DFT results

SevenNet-l3i5 (machine-learned potential) gives Ag3SO4F (space group P-43m, No. 215) a cell volume per atom of 14.6 Å^3/atom. DFT (PBEsol) predicts that ordered In0.6Ga0.4As (space group R3m, No. 160) has a formation energy per atom of -0.22 eV/atom. DFT (PBEsol) gives La2Rh6BC (space group Fm-3m, No. 225) a formation energy per atom of -0.55 eV/atom. rVV10 predicts that Sr2CdI6 (space group P-31m, No. 162) has a calculated smallest direct gap of 1.942 eV. B1WC gives Hg2Zn2Se3Te (space group P-4m2) a calculated bandgap of 0.56 eV. DFT-LDA gives In2TeSe (space group P-6m2) a lowest optical phonon frequency at Γ (imaginary shown as negative) of 21.98 1/cm. EAM (force field) gives Ta4Pt (space group Fmmm) (remark: doubtful: it relaxed to a cell whose proportions differ from the given one's by over 8%; without LO-TO splitting) an ω_max(Γ) of 162 1/cm. HSE06 hybrid DFT predicts that Pb3HgSn2S6 (space group C2/m, No. 12) has a calculated bandgap of 0.76 eV. r2SCAN meta-GGA predicts that Y4HfRu (space group P4/mmm) (on the lattice of Sc4HfRu) has a mean NN distance of 2.956 Å and a mean distance between the Y site and its first-shell neighbors of 3.209 Å. DFT (PBEsol) gives Zn2AsN3 (space group Cmc21, No. 36) an εs of 11.4. DFT (PBEsol) predicts that FeGa2Te4 (space group P-42m, No. 111) (remark: not the ground state; without LO-TO splitting) has an ω_max(Γ) of 229 1/cm. r2SCAN meta-GGA predicts that ordered Mg0.25Cd0.75Te (space group Amm2, No. 38) has a lowest optical phonon frequency at Γ (imaginary shown as negative) of 29.35 1/cm, an average ε∞ of 6.737 and a zero-frequency electronic refractive index (directional average) of 2.596. HSE06 hybrid DFT gives Sr3AlO (space group Pm-3m, No. 221) a calculated bandgap of 0.00 eV. rVV10 gives As4Se5 (space group P21/m, No. 11) (external pressure of 3 GPa) a lowest optical phonon frequency at Γ (imaginary shown as negative) of 16.01 1/cm. DFT (PBEsol) predicts that orthorhombic tridymite (SiO2) (space group C2221) (-1% biaxial strain in the (001) plane) has a cell volume per atom of 15.0 Å^3/atom. As measured, unstrained SiO2 (C2221) has a volume of 15.08 Å³/atom (diffraction). rVV10 gives WV3S6Te2 (space group P3m1, No. 156) an incompressibility of 49 GPa. HSE06 hybrid DFT predicts that MgZn3O4 (space group I-42m) (+0.5% uniaxial strain along [100]) has a calculated smallest direct gap of 3.045 eV. In experiments on MgZn3O4 (alloy, P63mc), the band gap is 3.83 eV (film, optical absorption). HSEsol gives ZnAlSiN3 (space group P21, No. 4) a calculated smallest direct gap of 5.345 eV, a mh* (harmonic average over directions) of 1.083 m_e, a G_VRH of 128.4 GPa, a Hill Young's modulus EH of 322.5 GPa, a Poisson's ratio (Hill) of 0.256 and a longitudinal acoustic velocity (polycrystalline average) of 9.413 km/s. PET-OMat-S (machine-learned potential) gives Fe3Co2Ni (space group P2/m, No. 10) a cell volume per atom of 11.4 Å^3/atom. DFT-LDA gives La2GaFeO6 (space group R-3) (remark: not the ground state) a total magnetic moment per atom of 0.50 Bohr magnetons per atom. DFT (PBEsol) gives TiNbCr4 (space group F-43m, No. 216) an electronic DOS in a window of about ±0.2 eV centered on the Fermi energy of 0.666 states/eV per atom. r2SCAN meta-GGA gives CsVOBrCl3 (space group P1) (-1% biaxial strain in the (100) plane) a calculated bandgap of 1.14 eV. WC gives NaAlBiH (space group P63mc) a mh* (harmonic average over directions) of 0.140 m_e. DFT (PBEsol) predicts that AgMgVSO3 (space group P1, No. 1) has a me* of 2.33 m_e.